First-principles data

- Pd6AlBi [P4/mmm], -1% uniaxial strain along [001]: PBEsol mean ε_trans 0.389 %
- Ba2TiSnO6 [Pmm2], -2% biaxial strain in the (001) plane: rigid-ion Morse (force field) (remark: doubtful) ΔE vs. the undeformed cell 9.404 meV/atom, mean in-plane stress σ∥ (positive = tensile) -5.818 GPa
- Rb3Fe4Ge16 [I4/mmm]: PBE maximum local spin moment 0.920 μB
- Sc2In2AlN5 [C2/m], +0.75% uniaxial strain along [010]: r²SCAN electron band mass 0.56 mₑ
- Hf3SnO8 [Amm2]: PET-OMat-S (machine-learned potential) mean atomic volume 11.5 Å³ per atom
- 4H-Ge [P63/mmc], -1.2% biaxial strain in the (0001) plane: GFN1-xTB (tight binding) (remark: without LO-TO splitting) highest optical phonon frequency at Γ 239 cm⁻¹ [observed: unstrained Ge (diamond, Fd-3m): highest zone-centre phonon = 300.7 cm⁻¹ (single crystal, 298 K, Raman scattering)]
- cubic lead titanate: PBE0 computed minimum direct energy gap 3.487 eV
- Co6ZnGeC2 [P4/mmm]: LDA mean atomic volume 9.7 Å³ per atom
- PtPdSi2 [P21/m], -3% biaxial strain in the (001) plane, other dimensions held: PBEsol mean distance to the closest neighbouring atom 2.395 Å, smallest first-neighbour distance of silicon 2.383 Å, longest Si bond length in the first coordination shell 2.710 Å
- RbSrLaTeO6 [F-43m]: LDA enthalpy of formation -2.57 eV atom⁻¹
- rutile (titanium dioxide), -2.4% uniaxial strain along [001]: PBE+D3(BJ)-ATM (remark: without LO-TO splitting) highest optical phonon frequency at Γ 794 cm⁻¹ [observed: unstrained TiO2 (rutile, P42/mnm): highest zone-centre phonon = 826 cm⁻¹ (Raman)]
- HfTa3NbC5 [I4mm]: BLYP (remark: doubtful: it includes the strain energy of another functional's geometry) enthalpy of formation -0.74 eV atom⁻¹
- TaMo [I41/amd]: r²SCAN mass density 13.75 g/cm³, mean distance to the closest neighbouring atom 2.790 Å, unit cell dimension a 6.448 Å, c 6.432 Å
- TaMoSe2Te2 [P-6m2], -1.2% uniaxial strain along [1-100]: rev-vdW-DF2 mean atomic volume 23.5 Å³ per atom
- B1 aluminum nitride: PBE (remark: without LO-TO splitting) highest optical phonon frequency at Γ 441 cm⁻¹ [observed: AlN (F-43m): highest zone-centre phonon = 646 cm⁻¹ (film, infrared spectroscopic ellipsometry)]
- Li8FeZnGe3 [R3c]: PBE unit cell dimension a 7.465 Å, c 24.42 Å
- TaNb2N3 [P-6m2]: PBEsol enthalpy of formation -1.37 eV atom⁻¹
- FeO [Fm-3m], +0.8% biaxial strain in the (111) plane: LDA mean atomic volume 9.2 Å³ per atom [observed: unstrained FeO (Fm-3m): volume = 10.12 Å³/atom (298 K, diffraction)]
- CsKCl2 [R-3m], at 4 GPa: PBEsol relative change in volume ΔV/V0 -15.16 %
- ZrTiSi2 [Pmn21]: PBEsol mean atomic volume 15.9 Å³ per atom
- AuCuSn2 [P-3m1], +2% biaxial strain in the (0001) plane: MACE-MPA-0 (machine-learned potential) ΔE vs. the undeformed cell 5.749 meV/atom, mean in-plane stress σ∥ (positive = tensile) 2.112 GPa
- Al2InGaSe6 [P-3m1]: PBE enthalpy of formation -0.54 eV atom⁻¹
- AlCu [R-3m], +2.4% uniaxial strain along [0001]: rVV10 density of states within about 0.2 eV of the Fermi energy 0.310 states/eV per atom, avg. Fermi velocity vF 9.521 10⁵ m/s, ΔE vs. the undeformed cell 5.090 meV/atom
- CuCo5S8 [F-43m]: PBE (remark: doubtful: it includes the strain energy of another functional's geometry) enthalpy of formation -0.42 eV atom⁻¹
- HfZrGe2O8 [I-4]: PBEsol unit cell dimension a 4.856 Å, c 10.49 Å, mass density 7.294 g/cm³, mean distance to the closest neighbouring atom 1.838 Å
- Hf2TiSe6 [Immm]: SevenNet-0 (machine-learned potential) (remark: doubtful: it relaxed to a cell whose proportions differ from the given one's by over 8%) enthalpy of formation -1.06 eV atom⁻¹
- Pb2Ge2Se3Te3 [Cm], +1.5% biaxial strain in the (001) plane: LDA density of states within about 0.2 eV of the Fermi energy 0.502 states/eV per atom, ΔE vs. the undeformed cell 1.527 meV/atom, mean in-plane stress σ∥ (positive = tensile) 0.494 GPa
- BaSrTi2O6 [P4/mmm], +1.5% uniaxial strain along [001]: PBEsol ΔE vs. the undeformed cell 2.138 meV/atom, applied uniaxial stress (σ > 0 for tension) 3.863 GPa
- ZrGeSi2O8 [P2/m]: WC (remark: doubtful: it includes the strain energy of another functional's geometry) enthalpy of formation -2.54 eV atom⁻¹
- SbNbS4 [P-6m2]: PBE+D3(BJ) enthalpy of formation -0.56 eV atom⁻¹
- YHF [F-43m]: PBE mean atomic volume 13.3 Å³ per atom
- Pb4SnTe5 [C2/m], -0.5% biaxial strain in the (100) plane: PBEsol unit cell dimension a 15.11 Å, cell length b 4.510 Å, c 11.05 Å, mass density 8.031 g/cm³, mean distance to the closest neighbouring atom 3.180 Å, smallest first-neighbour distance of tin 3.150 Å